DFT results

DFT-HSE06 predicts that Fe2CoSn3 (Cmmm) has a calculated E_gap of 0.00 eV.

DFT-r2SCAN predicts that a (101)-oriented slab of Cr8Mo (about 8 Å thick ({310} on the underlying cubic axes)) has a calculated E_gap of 0.00 eV.

DFT-r2SCAN predicts that a (100)-oriented slab of CaFe2PSi (about 8 Å thick) has a calculated E_gap of 0.00 eV.

r²SCAN+D4 gives monoclinic Cd4HgS3Te2 (0 1 0) (Cm) (6.5 Å film) a calculated E_gap of 1.83 eV.

DFT-HSE06 gives a (101)-oriented slab of Ge2W (about 12 Å thick, with As for the outermost Ge) a calculated E_gap of 0.00 eV.

DFT-HSE06 predicts that trigonal Ag6SnSr2 (11-20) (P-3m1) (11.9 Å film) has a calculated E_gap of 0.00 eV.

DFT-HSE06 gives orthorhombic CoNi3 (1 0 0) (Imm2) (3.7 Å film) a calculated E_gap of 0.00 eV.

PBEsol+DMFT predicts that orthorhombic MnNi5 (1 0 0) (Cmmm) (5.2 Å film) has a calculated E_gap of 0.00 eV.

vdW-DF3-opt1 gives tetragonal GaSc3Zn2 (P4/mmm) a calculated E_gap of 0.00 eV.

DFT-HSE06 predicts that monoclinic C3N2Zr6 (C2/m) has a calculated E_gap of 0.00 eV.

DFT-HSE06 gives orthorhombic As2PSbY4 (Cmmm) a calculated E_gap of 0.00 eV.

DFT-PBEsol predicts that monoclinic MnMo2V6 (0 1 0) (C2/m) (8.5 Å film) has a calculated E_gap of 0.00 eV.

DFT-r2SCAN predicts that monoclinic As2In2ORb2 (C2/m) has a calculated E_gap of 1.25 eV.

DFT-HSE06 predicts that trigonal In2Se (0001) (P-3m1) (11.1 Å film) has a calculated E_gap of 0.00 eV.

DFT-HSE06 predicts that tetragonal CdSb2Sn (1 1 0) (I-42d) (18.4 Å film) has a calculated E_gap of 0.63 eV.

vdW-DF-cx gives orthorhombic Al2LuNi (0 0 1) (Cmcm) (16.9 Å film) a calculated E_gap of 0.00 eV.

r²SCAN+rVV10 predicts that triclinic Cu2Fe2Ni2Pd (P-1) has a calculated E_gap of 0.00 eV.

HSE12 gives tetragonal La2Ni2Sn (P4/mbm) a calculated E_gap of 0.00 eV.

optB88-vdW predicts that a (100)-oriented slab of AsBa2 (about 10 Å thick, with Sr for the outermost Ba) has a calculated E_gap of 0.00 eV.

HISS predicts that tetragonal La4O4Pb3Sn (I4mm) has a calculated E_gap of 0.00 eV.

HSE12s gives tetragonal CuMg4Pt (I422) a calculated E_gap of 0.00 eV.

DFT-HSE06 predicts that rhombohedral Li2MgN2Zn (11-20) (R3m) (6.9 Å film) has a calculated E_gap of 1.74 eV.

HISS+SOC predicts that orthorhombic CaCs2Se2 (Ibam) has a calculated E_gap of 3.35 eV.

DFT-PBEsol predicts that monoclinic Ag2In2Se3Te (C2) has a calculated E_gap of 0.00 eV.

DFT-PBEsol gives hexagonal Gd2O2S (10-11) (5.9 Å film) a calculated E_gap of 0.31 eV. Experiment gives bulk Gd2O2S (P-3m1) an optical gap of 4.6 eV (roughly, at an unstated temperature).

r²SCAN+SOC predicts that rhombohedral BaBiO3 (10-10) (7.1 Å film) has a calculated E_gap of 1.34 eV.

mBEEF gives monoclinic Ge2LuO7Y (C2) a calculated E_gap of 4.77 eV.

vdW-DF2 predicts that hexagonal Ga3Ge2Y3Zn (P-62m) has a calculated E_gap of 0.00 eV.

HSE06@PBE predicts that a sheet of Ga4Se3S (Cm) (1 layer) has a calculated E_gap of 2.95 eV.

rSCAN gives monoclinic Ag2CaGeS2Se2 (C2) a calculated E_gap of 0.62 eV.

DFT-HSE06 predicts that a (100)-oriented slab of Ag4In5 (about 10 Å thick, with Sn for the outermost In) has a calculated E_gap of 0.00 eV.

HSE06@PBE predicts that rhombohedral CdCl2 (R-3m) has a calculated E_gap of 4.77 eV. When it is measured, the band gap is 6.4 eV (single crystal, near-normal-incidence reflectance).